Simulation summary

Within r²SCAN+rVV10, AlGeAsO₆ [P4₂nm, No. 102] is found to have a K0 of 253 GPa. Within r²SCAN, Na3In2V3O12 [Ia-3d] is found to have a K0 of 78 GPa. CoPt2O [C2/m] was studied in r²SCAN, where its K0 equals 205 GPa. Li₃LaN₂ [Pmc2₁, No. 26] was studied in r²SCAN, where its K0 equals 73 GPa. CaMgCl4 [P2/m] was studied in r²SCAN+rVV10, where its K0 equals 35 GPa. Within r²SCAN+rVV10, FeHfTe [F-43m] is found to have a K0 of 160 GPa. NbP [P6̄m2, No. 187] was studied in r²SCAN, where its K0 equals 192 GPa. When NbP (I41md) is measured, the bulk modulus is 207 GPa (synchrotron XRD in a diamond anvil cell). Within r²SCAN+rVV10, NaBa₃Cu₃P₃ [R3m, No. 160] is found to have a K0 of 32 GPa.